Calculated properties

CsKAgAuCl6 (P42/mmc); DFT (PBE); density of states within about 0.4 eV of the Fermi level 0.210 states/eV per atom
GaAlN2 (No. 156); HSE06@PBE; computed band gap 3.78 eV
Ga2AlN3 (No. 146); r2SCAN+D3(BJ); mean electronic relative permittivity 5.061
Mg2Cd4S3Se3 (No. 156), 8 GPa; HSE06@PBE; computed smallest direct gap 2.119 eV
LiYS2 (No. 166); DFT (PBEsol); lowest optical phonon at the zone centre (negative if imaginary) 164.8 cm⁻¹; mean electronic relative permittivity 6.187; long-wavelength refractive index (mean over directions) 2.487; birefringence (extraordinary less ordinary index) -0.220
HfTiZr2O8 (No. 111), +1.5% [001] uniaxial strain; DFT (PBE) (remark: doubtful); hole mass (harmonic mean over directions) 2.671 m_e
BaTaSbO6 (No. 216); LAK; computed smallest direct gap 3.384 eV
Zr3Ta3Mo2Si4 (No. 38); DFT (r2SCAN); density of states within about 0.4 eV of the Fermi level 0.602 states/eV per atom
P2V2O7 (No. 14); PBE+U; lattice constant a 4.571 Å; lattice constant b 10.39 Å; lattice constant c 5.410 Å; β of the conventional cell 96.50 °
RuCoNi2 (C2/m); LAK; density of states within about 0.2 eV of the Fermi level 1.369 states/eV per atom; mean Fermi velocity 2.552 10⁵ m/s
MnFeNiO4 (No. 74), +0.8% [100] uniaxial strain; DFT (PBEsol); computed band gap 0.00 eV
hexagonal RbMgF3 (P63/mmc), +2.4% biaxial strain in the (0001) plane, other dimensions held; PBE0@PBE; computed band gap 9.69 eV
fluorite-type PtSn2; DFT (PBEsol); density of states within about 0.2 eV of the Fermi level 0.335 states/eV per atom; mean Fermi velocity 9.278 10⁵ m/s
MoWO6 (No. 99); DFT (PBE); volume 14.5 Å³ per atom
Ni10Zn3Si3 (No. 38), (010) plane strained biaxially by +1.5%; DFT (PBEsol); volume 11.0 Å³ per atom
Cd3SSeTe (No. 156), +3% biaxial strain parallel to (0001), zero out-of-plane strain; DFT (LDA); energy relative to the unstrained cell 18.10 meV/atom; mean in-plane stress, positive in tension 3.317 GPa
SrCo2ZrO6 (P4/mmm); SevenNet-0 (machine-learned potential); bulk modulus 148 GPa
Pt2Co3AgAl6 (P-3m1); DFT (PBE); volume 13.5 Å³ per atom
MnFe2PdB2 (No. 35); DFT (PBEsol); volume 9.5 Å³ per atom
Mg2Pd3O8 (P63mc), +2.25% shear strain between [1-100] and [0001]; DFT (PBE); computed band gap 0.79 eV
MgZnO2 (No. 115), 5 GPa; PBE+D3(BJ)-ATM; computed band gap 2.08 eV; vs measured: Mg0.5Zn0.5O (alloy): band gap 4.5 eV (film)
Ba2HfZrO6 (No. 123); SCAN; volume 14.6 Å³ per atom
FePd3 (No. 221), in the FeCo3 lattice; WC; density of states within about 0.2 eV of the Fermi level 0.939 states/eV per atom; mean Fermi velocity 3.011 10⁵ m/s; spin polarisation near the Fermi level -51.25 %; largest spin moment on one atom 2.864 μB; vs measured: unstrained FePd3 (ordered AuCu3 type, Pm-3m): ordered moment 2.73 μB (for Fe)
TiW2 (No. 65), (001) plane strained biaxially by +1.5%; r2SCAN+rVV10; volume 16.0 Å³ per atom
CuPt-ordered Ga2AsSb (No. 160); LAK; computed band gap 0.00 eV; vs measured: GaAs0.5Sb0.5 (alloy, F-43m): band gap 0.81 eV
B2 CoGa (No. 221), +0.8% [111] uniaxial strain; DFT (PBEsol); density of states within about 0.2 eV of the Fermi level 0.618 states/eV per atom; mean Fermi velocity 2.569 10⁵ m/s; energy relative to the unstrained cell 0.815 meV/atom; uniaxial stress, positive in tension 2.584 GPa
GaBP2 (P-4m2); DFT (PBE); hole mass (harmonic mean over directions) 0.241 m_e
zinc monoselenide (No. 180); PBE0@PBE; computed band gap 2.32 eV; vs measured: ZnSe (cubic, F-43m): band gap 2.6 eV
TiHf2NbO8 (No. 35); DFT (r2SCAN); lattice constant a 6.701 Å; lattice constant b 6.761 Å; lattice constant c 6.276 Å; density 7.308 g/cm³; mean distance to the nearest neighbour 2.016 Å
Ge2BiSbTeSe4 (No. 8), (100) plane strained biaxially by -3.6%; DFT (PBE); volume 28.3 Å³ per atom
bismuth(III) fluoride (No. 194); DFT (LDA) (remark: doubtful: it includes the strain energy of another functional's geometry); energy relative to the Pnma structure 20.68 meV/atom
AlB2-type vanadium diboride (No. 191); MACE-MPA-0 (machine-learned potential); lowest optical phonon at the zone centre (negative if imaginary) 443.9 cm⁻¹